magnesite (MgCO3) was studied in AFQMC on the volume (against r2SCAN+rVV10), where its AFQMC volume correction equals 1.1 %.
δ-Mg(BH4)2 was studied in r²SCAN, where its magnetic moment equals 0.00 μB per atom.
Within GGA-PBE, cubic Rb2LiLuCl6 in Fm-3m, No. 225 is found to have a computed bandgap energy of 5.27 eV.
Experiment gives ZnSb2O6 (P42/mnm) a volume of 11.19 Å³/atom (diffraction). Within r2SCAN+rVV10, trigonal ZnSb2O6 in P-31m, No. 162 is found to have an atomic volume of 11.5 A^3/atom.
orthorhombic CaMgNi4H4 in Pmn21, No. 31 was studied in r²SCAN, where its volumetric mass density equals 5.21 g/cm^3, its ΔE vs. competing phases equals 98 meV/atom, its E_coh equals 3.41 eV/atom and its density of states at the Fermi level equals 0.33 per eV per atom.
tetragonal Cs2LiFeF6 in P4/mmm, No. 123 was studied in r2SCAN+U, where its magnetic moment equals 0.00 μB per atom.
Within r²SCAN, hexagonal KTlI2 in P-6m2, No. 187 is found to have a computed smallest valence-to-conduction band separation at the same k-point of 3.53 eV.
Within r²SCAN, cubic Li3Sc5Rh2Cd2 in F-43m, No. 216 (spin-restricted) is found to have an enthalpy of formation of -0.40 eV/atom.